DFT results

Compound  Space group  Case  Method  Remark  Result  experiment
Ca4ZnO5  I4/mmm, No. 139  -  LDA  doubtful  directionally averaged hole effective mass (harmonic mean) 0.970 m_0  -
BaCaSn2O6  Fm-3m, No. 225  -  GGA-PBEsol  -  theoretical density 6.235 g cm⁻³; average nearest-neighbor distance 2.210 Å; lattice parameter a 8.164 Å; average distance from the Sn site to its 6 nearest neighbors 2.041 Å  -
aluminum nitride  -  at 5 GPa  GGA-PBE  -  average volume per atom 10.4 Å³ per atom  AlN (P63mc) at ambient pressure: volume 10.43 Å³/atom (diffraction)
AgIn2  R3m, No. 160  -  GGA-PBE  -  E_f 0.03 eV per atom  -
Nb3Fe20B6  Fm-3m  -  GGA-PBE  -  E_f -0.26 eV per atom  -
AgYOS  Pmm2  -  HSEsol  -  computed minimum direct energy gap 2.070 eV  -
La4FeCuO8  Cmmm, No. 65  -  GGA-PBEsol  -  average volume per atom 14.1 Å³ per atom  -
chromium diantimonide  Fdd2, No. 43  -  MACE-MPA-0 (machine-learned potential)  -  average volume per atom 22.9 Å³ per atom  CrSb2 (Pnnm): volume 22.59 Å³/atom (diffraction)
Fe5Co4Pd  P4/m, No. 83  -0.8% uniaxial strain along [110]  GGA-PBEsol  -  computed band gap Eg 0.00 eV  -
Hf2ZrSSe5  P3m1, No. 156  -  GW (G0W0@PBE)  -  computed band gap Eg 0.97 eV  -
FeCoPtNi  Pmmm  +2.4% biaxial strain in the (010) plane  GGA-PBEsol  -  net magnetic moment μ 1.39 μB per atom  unstrained FeCoPtNi (alloy, Fm-3m): saturation moment per atom 1.452 μB (50 K, isothermal magnetization)
GeSSe  -  sheet  r²SCAN  doubtful  electron affinity χ 5.56 eV  -
Sc3InAl2N6  Cm  +0.75% biaxial strain in the (001) plane  GGA-PBE  -  computed minimum direct energy gap 1.226 eV  -
MnFeCoNi5  Pmm2, No. 25  +0.5% biaxial strain in the (001) plane  MACE-MPA-0 (machine-learned potential)  -  average volume per atom 11.4 Å³ per atom  -
delafossite PtCoO2  -  -0.75% biaxial strain in the (11-20) plane  GGA-PBEsol  -  average volume per atom 10.0 Å³ per atom  -
TiO2-II  Pbcn  -  SevenNet-l3i5 (machine-learned potential)  -  E_f -3.02 eV per atom  TiO2 (phase not stated): formation enthalpy -944 kJ/mol (298 K)
ZrCuSi2  P4/nmm  -2% biaxial strain in the (001) plane  GGA-PBE  -  density of states N(E) averaged over approximately EF ± 0.2 eV 0.360 states/eV per atom  -
ordered Hf0.5Zr0.5O2  Pc, No. 7  -  SevenNet-l3i5 (machine-learned potential)  -  E_f -3.42 eV per atom  -
GeScSb3S7  P3m1, No. 156  -3% uniaxial strain along [0001]  LDA  -  computed band gap Eg 0.29 eV  -
aluminum monoxycarbide  R3m, No. 160  -  SevenNet-l3i5 (machine-learned potential)  -  wavenumber of the lowest-lying optical phonon at the Brillouin zone centre (negative if imaginary) 182.6 1/cm  -
Cd3S2Se  I4/mmm, No. 139  -  SevenNet-0 (machine-learned potential)  -  average volume per atom 21.9 Å³ per atom  -
ordered Ge0.5Si0.5O2  Cmmm, No. 65  at 6 GPa  GLLB-SC  -  conduction-band effective mass 0.40 m_0  -
antifluorite lithium sulfide  -  -  WC  -  average volume per atom 15.2 Å³ per atom  volume 15.62 Å³/atom (diffraction)
TaLiS2  P6_3/mmc, No. 194  -  PET-MAD-S 1.6 (machine-learned potential)  -  wavenumber of the lowest-lying optical phonon at the Brillouin zone centre (negative if imaginary) -148.4 1/cm  -
MnBi2Se4  -  sheet  LDA+U  -  E_vac − E_VBM 5.60 eV  -
La2GeBr2  R-3m, No. 166  on the lattice of La2GeI2  LDA (VWN)  -  conduction-band effective mass 0.46 m_0  -
HfZrN2  P4/mmm  -  RPBE  -  density of states N(E) averaged over approximately EF ± 0.4 eV 0.312 states/eV per atom  -
ZrHfCN  Cm, No. 8  +1% biaxial strain in the (010) plane  CHGNet 0.3.0 (machine-learned potential)  -  strain energy per atom 2.410 meV atom⁻¹; mean in-plane stress (negative in compression) 3.030 GPa  -
8H-SiC  P63mc  -  vdW-DF2  doubtful: it includes the strain energy of another functional's geometry  E_f -0.24 eV per atom  SiC (β, cubic, F-43m): formation enthalpy -65.3 kJ/mol (298 K)
GeSi3C3Sn  C2, No. 5  +1.5% biaxial strain in the (001) plane  GGA-PBEsol  doubtful: the gap is so narrow that the bands may be inverted  conduction-band effective mass 0.23 m_0  -
B1 gallium nitride  -  -  WC  -  compression modulus 229 GPa  bulk modulus 208 GPa (NaCl type, high-pressure phase, equation-of-state fit, high-pressure X-ray diffraction)
InGa2As3  P3m1, No. 156  -  RPBE  -  average volume per atom 26.5 Å³ per atom  -